DFT-LDA gives Mg2SiO4 [P-3m1] (+3% biaxial strain in the (10-10) plane, other dimensions held) a calculated E_gap of 4.05 eV. Experimentally, unstrained Mg2SiO4 (forsterite, Pnma) has a band gap of 8.4 eV (single crystal). r2SCAN meta-GGA predicts that KAs2 [Fd-3m] has a calculated E_gap of 0.00 eV. PBE0@PBE predicts that α-AlAsO4 (+4.5% biaxial strain in the (0001) plane, other dimensions held) has a calculated E_gap of 6.62 eV. GGA-PBEsol predicts that NiCu8Sb3 [I-4m2] (+1% uniaxial strain along [001], other dimensions held) has a calculated E_gap of 0.00 eV. PBE0 predicts that cubic PbTiO3 [Pm-3m] has a calculated E_gap of 3.50 eV. HSE06@PBE gives K2BaMgP2O8 [P-3m1] (-0.5% biaxial strain in the (0001) plane) a calculated E_gap of 7.37 eV. HSE06@PBE gives WMoO6 [P2_1/m] (+3% biaxial strain in the (001) plane, other dimensions held) a calculated E_gap of 1.70 eV. GW (G0W0 from PBEsol) gives ZnO a calculated E_gap of 1.88 eV. As measured, it has a band gap of 3.4 eV (0 K). HSE06@PBE gives Sn2HfS6 [P-3m1] (-2% biaxial strain in the (0001) plane) a calculated E_gap of 1.89 eV. r2SCAN meta-GGA gives ScGa3O6 [Cm] (+1% biaxial strain in the (001) plane) a calculated E_gap of 3.41 eV. GW (G0W0 from PBE) predicts that SnGeSeTe [Pmn2_1] (+2% uniaxial strain along [001]) has a calculated E_gap of 0.48 eV. GGA-PBEsol gives B6N5P [Cm] (-2% biaxial strain in the (010) plane) a calculated E_gap of 1.29 eV. RPBE predicts that wurtzite BP [P63mc] (+3% uniaxial strain along [11-20]) has a calculated E_gap of 0.82 eV. Experiment gives unstrained BP (adamantine, F-43m) a band gap of 2.0 eV (300 K). PBE+D4 gives MgCdSe2 [P3m1] (+0.75% biaxial strain in the (11-20) plane) a calculated E_gap of 1.25 eV. HSE06 hybrid DFT gives ZnTe a calculated E_gap of 2.00 eV. As measured, ZnTe (F-43m) has a band gap of 2.39 eV (2 K). HSE06 hybrid DFT gives Sc2TaNbO8 [P2] (+2.4% uniaxial strain along [100], other dimensions held) a calculated E_gap of 5.13 eV. GGA-PBE gives a 2D slab of NiO (-0.75% biaxial strain in its plane) a calculated E_gap of 0.00 eV. HSE06@PBE gives BaCaOSe [P4/mmm] (at 4.5 GPa) a calculated E_gap of 3.10 eV. SCAN gives Sr2Mn2O5 [P4/mmm] (started as Cmmm) (remark: not the ground state) a calculated E_gap of 0.00 eV. r2SCAN meta-GGA predicts that Mn3AgN [P-4m2] (+2% biaxial strain in the (001) plane) has a calculated E_gap of 0.00 eV. GGA-PBEsol gives MoVTe4 [P-6m2] a calculated E_gap of 0.00 eV. r2SCAN+D3(BJ) predicts that BeBrCl [Ima2] has a calculated E_gap of 6.41 eV. HSE06 hybrid DFT gives 2H-LiNbS2 [P6_3/mmc] (-3.6% uniaxial strain along [11-20]) a calculated E_gap of 1.20 eV. DFT-LDA predicts that Li6NBi [P-6m2] has a calculated E_gap of 0.00 eV.